First-principles data

monoclinic C₁₉H₁₆N₄O (Cc, #9) by HSE06 hybrid DFT → computed least direct gap 3.66 eV, computed band gap with spin-orbit coupling 3.66 eV
K2Sc2HfS6 (C2/m) by HSE06 hybrid DFT → computed least direct gap 3.24 eV, computed band gap with spin-orbit coupling 2.58 eV, computed least direct gap with spin-orbit coupling 3.24 eV
monoclinic Li₂CaNpF₈ (C2, #5) by HSE06 hybrid DFT → computed least direct gap 4.07 eV
trigonal BiB₂O₄F (P3₂, #145) by GW (G0W0@r²SCAN) → computed least direct gap 6.93 eV, quasiparticle weight at valence top 0.79, quasiparticle weight at conduction bottom 0.84, computed band gap with spin-orbit coupling 6.03 eV, computed least direct gap with spin-orbit coupling 6.05 eV; vs experimental value: band gap 4.43 eV (powder, 295 K, UV-Vis diffuse reflectance)
rhombohedral RbMgH₃ (R3̄m, #166) by HSE06 hybrid DFT → computed least direct gap 4.47 eV, computed band gap with spin-orbit coupling 3.83 eV
Sr2TeS (R-3m) by r²SCAN+rVV10 → computed least direct gap 2.63 eV, computed band gap with spin-orbit coupling 1.75 eV
2H-TaSe₂ by HSE06 hybrid DFT → computed least direct gap 0.57 eV
orthorhombic Rb₂CuBrCl₃ (Aea2, #41) by HSE06 hybrid DFT → computed least direct gap 2.46 eV
tetragonal CoSO₄ (I4̄, #82) by HSE06 hybrid DFT → computed least direct gap 5.32 eV
orthorhombic BaYAuSe₃ (Pnma, #62) by r²SCAN+rVV10 → computed least direct gap 0.98 eV, computed band gap with spin-orbit coupling 0.94 eV
rhombohedral Rb₃PbIn₃O₈ (R3̄m, #166) by HSE06 hybrid DFT → computed least direct gap 3.08 eV, computed band gap with spin-orbit coupling 3.05 eV, computed least direct gap with spin-orbit coupling 3.07 eV
orthorhombic POBr₃ (Pnma, #62) by r²SCAN+rVV10 → computed least direct gap 3.56 eV